Computed values

* Ag4Al (space group I4/m), (110) surface, 4.5 Å film: HSE06 calculated E_gap 0.00 eV
* Ti3AlN (space group Cmcm): r2SCAN calculated E_gap 0.00 eV
* TiZnGa, (11-20) film, thickness ~8 Å, In replacing the outermost Ga atoms: PBEsol calculated E_gap 0.00 eV
* L12 Fe3Ni(111) slab, 4.0 Å thick film: r2SCAN calculated E_gap 0.00 eV
* InBi (space group Pmmn), (010) surface, 16.9 Å film: HSE06 calculated E_gap 0.00 eV
* Ru6GaGe (space group P-6m2): HSE06 calculated E_gap 0.00 eV
* Ta2Ru3Rh3 (space group Pm): HSE06 calculated E_gap 0.00 eV
* NbPtS2Te2, sheet: r2SCAN calculated E_gap 0.00 eV
* NdOBr (space group P4/nmm): PBEsol calculated E_gap 0.00 eV
* HfNH(110) slab (space group F-43m), 10.4 Å thick film: sX-LDA calculated E_gap 2.33 eV
* CsCdTlCl6(11-20) slab (space group P312), 10.2 Å thick film: HISS calculated E_gap 3.99 eV
* RhAgCu5Al (space group Pmm2): HSE06 calculated E_gap 0.00 eV
* Mg2Cd4TeSe5 (space group P1): r2SCAN calculated E_gap 1.59 eV
* La2Ni2O5 (space group P4_2/m): HISS+SOC calculated E_gap 4.47 eV
* MgAgSn(110) slab (space group I4/mmm), 4.5 Å thick film: r²SCAN+SOC calculated E_gap 0.00 eV
* Na3ScBr6(0001) slab (space group P-31c), 12.9 Å thick film: HSE06 calculated E_gap 4.99 eV
* BaCaIrGa(11-20) slab (space group R3m), 6.5 Å thick film: HSE06 calculated E_gap 0.00 eV
* Ti4Co3 (space group P63/m): r2SCAN calculated E_gap 0.00 eV
* YScAu2Ge2 (space group P3m1): r²SCAN+D3(BJ)+SOC calculated E_gap 0.00 eV
* Sr2Au(001) slab (space group Pnnm), 11.2 Å thick film: r2SCAN calculated E_gap 0.00 eV
* K2SnBr4(110) slab (space group C2/m), 8.1 Å thick film: HISS calculated E_gap 4.20 eV
* Mg2Y3In(10-10) slab (space group P-3m1), 9.1 Å thick film: HSE06 calculated E_gap 0.00 eV
* Pb8Te (space group I4/mmm): HSEsol calculated E_gap 0.00 eV
* LaCrAs2(11-20) slab (space group R-3m), 4.0 Å thick film: HSEsol calculated E_gap 0.00 eV
* TiRh2Au6 (space group Immm): r2SCAN calculated E_gap 0.00 eV
* Sc2InS(11-20) slab (space group R-3m), 7.1 Å thick film: LDA calculated E_gap 0.00 eV
* Cu2Co2TiSnSe8 (space group C2/m): PBEsol calculated E_gap 0.00 eV
* KAgF5, (100) film, about 13 Å thick (on the ordered crystal's own axes): vdW-DF3-opt1 calculated E_gap 0.00 eV
* BaZnOS(11-20) slab (space group P3m1), 6.0 Å thick film: HSE06 calculated E_gap 3.47 eV; vs expt.: bulk BaZnOS (Cmcm): band gap = 3.9 eV (powder, diffuse reflectance)
* AgZnGaTe3 (space group Cm): HSE06 calculated E_gap 0.90 eV
* LuNbO4 (space group C2/m): HSE06 calculated E_gap 4.98 eV
* K2PdS2(010) slab (space group Cmc2_1), 17.2 Å thick film: HSE06 calculated E_gap 1.33 eV